DFT results

According to DFT (PBE), L12 Al₃Ti (Pm3̄m) has a bulk modulus B0 of 107 GPa. Measurements on Al3Ti (tI8, I4/mmm) find a bulk modulus of 105.6 GPa (polycrystal, average of single-crystal constants).
According to DFT (PBEsol), GaRu (Pm3̄m) (in the RuSi lattice) has a single-crystal elastic constant C44 of 175.2 GPa, a direction-averaged ωp of 8.012 eV, an orientationally averaged ρλ figure of merit of 5.474 10⁻¹⁶ Ω m², an isotropic Poisson ratio (VRH) of 0.316, a vL (polycrystal) of 6.704 km s⁻¹ and a transverse elastic wave velocity in the polycrystal of 3.474 km s⁻¹.
According to DFT (PBE), C₂Si₉Sn (P3) (-2% isotropic strain within the (0001) plane) has a lattice parameter a of 6.202 Å, a c of 6.096 Å, a ρ of 3.235 g cm⁻³, an average distance from each atom to its closest neighbor of 1.999 Å, a min. Si–1NN distance of 1.886 Å and a maximum first-shell bond length around silicon of 2.363 Å.
At the r2SCAN meta-GGA level, Ru4IrCu3Al6 (Amm2) (+0.5% biaxial strain in the (001) plane) shows a density of states N(E) averaged over approximately EF ± 0.4 eV of 0.456 states/eV per atom, an E_strained − E_unstrained of 0.753 meV/atom and a ⟨σ∥⟩ (tension positive) of 1.873 GPa.
At the MS2 level, galena (PbS) (Fm-3m) shows a vL (polycrystal) of 3.667 km s⁻¹, a transverse elastic wave velocity in the polycrystal of 2.054 km s⁻¹ and a Debye characteristic temperature from elastic data of 229.2 K. In the lab, it shows a longitudinal speed of sound of 3450 m/s (300 K, ultrasonic pulse-echo), a transverse speed of sound of 2.05 km/s (from the shear modulus and density) and a Debye temperature of 225 K (cubic NaCl, calorimetric, three-dimensional Debye fit, 50 K to room temperature).
At the r2SCAN meta-GGA level, Ge₃Pd₅Ru (Amm2) shows a density of states N(E) averaged over approximately EF ± 0.2 eV of 0.491 states/eV per atom.
At the DFT-LDA level, CSTe₃ (Cm) shows a density of states N(E) averaged over approximately EF ± 0.2 eV of 0.260 states/eV per atom.
According to DFT-LDA, a two-dimensional structure of Mo₃SnTe₈ (+2.4% equibiaxial in-plane strain) (remark: doubtful) has a vacuum work function of 4.79 eV.
According to LAK, CoCuAl (F-43m) (remark: doubtful: it includes the strain energy of another functional's geometry) has a ΔEf of 0.35 eV per atom.
According to WC, Bi₂FeLaO₆ (R3) (at a pressure of 20 GPa) has a maximum site-projected spin moment of 3.659 Bohr magnetons.
According to DFT (PBEsol), Hf₃InN₄ (Pm3̄m) has a bulk modulus B0 of 242 GPa.
According to DFT-LDA, Al₆GaN₇ (R3m) (-1.5% isotropic strain within the (0001) plane) has an electron effective mass m* of 0.37 m0.